[PBE+D3] rhombohedral Sb₂Se₃, isolated sheet, 2 layers: calculated smallest direct gap = 0.370 eV; vs lab value: bulk Sb2Se3 (Pnma): smallest direct gap = 1.22 eV
[GLLB-SC] ordered Mg₀.₅Cd₀.₅Se(11-20) surface in P3m1, 8.6 Å film: calculated smallest direct gap = 3.730 eV
[HSE06@PBE] Al2BAs3 in P3m1, (11-20) surface, 9.5 Å film: calculated smallest direct gap = 1.357 eV
[HSE06@PBE] ordered Ge₀.₅Si₀.₅O₂ in P2₁/c: calculated smallest direct gap = 4.558 eV
[HSE06@PBE] rhombohedral Bi₂Te₃ in R-3m, isolated sheet, 2 layers: calculated smallest direct gap = 0.986 eV; vs lab value: bulk Bi2Te3 (R-3m): smallest direct gap = 0.18 eV
[rVV10] Sn₂GeZnO₄ in Pm, isolated sheet, 2 layers: calculated smallest direct gap = 1.609 eV
[LDA] MoSeTe in P-3m1, isolated sheet, 5 layers: calculated smallest direct gap = 1.277 eV
[LDA] ordered In₀.₅Ga₀.₅N, film, in (11-20) orientation,, about 8 Å thick (on the ordered crystal's own axes): calculated smallest direct gap = 0.716 eV
[HSE06@PBE] LiAlO₂(001) surface in P4₁2₁2, 9.4 Å film: calculated smallest direct gap = 5.515 eV
[HSE06@PBE] ordered Ga₀.₅Al₀.₅Sb in R3m: calculated smallest direct gap = 0.891 eV
[PBEsol] Pb2SSe in P4/mmm, (110) surface, 9.0 Å film: calculated smallest direct gap = 0.591 eV; vs lab value: bulk PbS0.5Se0.5 (alloy, Fm-3m): band gap = 0.33 eV (300 K)
[rev-vdW-DF2] BAs in P3m1: calculated smallest direct gap = 0.673 eV; vs lab value: BAs (F-43m): smallest direct gap = 4.12 eV (298 K, ellipsometry)
[HSE06@PBE] KNaSe(110) surface in F-43m, 5.2 Å film: calculated smallest direct gap = 2.808 eV
[HSEsol] KSnAs(10-10) surface in P6₃mc, 3.6 Å film: calculated smallest direct gap = 1.303 eV
[HSE06@PBE] B3 AlSb(110) surface, 13.2 Å film: calculated smallest direct gap = 1.862 eV; vs lab value: bulk AlSb (F-43m): smallest direct gap = 2.27 eV (300 K)
[vdW-DF-C09] w-AlN(11-20) surface, 7.8 Å film: calculated smallest direct gap = 2.695 eV; vs lab value: bulk AlN (wurtzite, P63mc): band gap = 6.0 eV (300 K)